Simulation summary

Sr4CaCu (P4/mmm); r²SCAN; formation energy 0.05 eV per atom
K3SiF7 (P4/mbm); r²SCAN; formation energy -3.33 eV per atom
Hf5C4O (Immm); SevenNet-0 (machine-learned potential); formation energy -1.34 eV per atom
CoPt (Amm2); GGA-PBEsol; formation energy -0.04 eV per atom [experiment: CoPt (P4/mmm): formation enthalpy -25 kJ/mol (thermochemical compilation)]
HfRh4In2Si (P4/mmm); rMS-RPBEl (remark: doubtful: it includes the strain energy of another functional's geometry); formation energy -0.61 eV per atom
La5As4Sb (I4/mmm); PET-OMat-S (machine-learned potential); formation energy -1.48 eV per atom
Pb3Y2MoO9 (P-3m1); revTPSS (remark: doubtful: it includes the strain energy of another functional's geometry); formation energy -2.09 eV per atom
InNiSb (F-43m); GGA-PBEsol; formation energy -0.17 eV per atom